Simulation summary

DFT-PBEsol gives WNbO4 (Cmmm, No. 65) a DOS near E_F (about ±0.2 eV) of 0.501 states/eV per atom, a G_H of 127.2 GPa, a Young's modulus (Voigt–Reuss–Hill average) of 330.8 GPa, a Poisson's ratio (Hill) of 0.301, a longitudinal wave speed c_L in a polycrystal of 7.316 km/s and a S-wave velocity of the polycrystalline material of 3.905 km/s.
DFT (LDA) gives ReVS2Se2 (P-6m2) a DOS near E_F (about ±0.2 eV) of 0.678 states/eV per atom.
Measurements on CoPd (alloy, Fm-3m) find an ordered moment of 2 μB (for Co, neutron diffuse scattering). DFT (LDA) predicts that CoPd (Pm-3m) has a DOS near E_F (about ±0.2 eV) of 1.662 states/eV per atom, an average Fermi velocity of 2.363 10⁵ m/s, a spin polarisation in the vicinity of the Fermi level of -80.81 % and a max. atomic spin moment m_s of 1.819 μ_B.
DFT (LDA) predicts that MnP-type nickel monogermanide (+2% biaxial strain in the (001) plane, other dimensions held) has a DOS near E_F (about ±0.2 eV) of 0.312 states/eV per atom.
DFT-PBE predicts that TaTiRe2 (P2/m, No. 10) (-1.5% biaxial strain in the (001) plane) has a DOS near E_F (about ±0.2 eV) of 0.495 states/eV per atom, an E_strained − E_unstrained of 9.003 meV/atom and a half-trace of the in-plane stress tensor (compression negative) of -6.023 GPa.
DFT-PBE predicts that W3Mo (R-3m) (-1% biaxial strain in the (0001) plane) has a DOS near E_F (about ±0.2 eV) of 0.492 states/eV per atom, an average Fermi velocity of 7.633 10⁵ m/s, an E_strained − E_unstrained of 5.279 meV/atom and a half-trace of the in-plane stress tensor (compression negative) of -5.083 GPa.
r2SCAN+D3(BJ) predicts that AlNbSe2Te2 (P-6m2, No. 187) has a DOS near E_F (about ±0.2 eV) of 1.074 states/eV per atom.
DFT-r2SCAN predicts that In2AlN2Sb (Imm2, No. 44) has a DOS near E_F (about ±0.2 eV) of 0.194 states/eV per atom.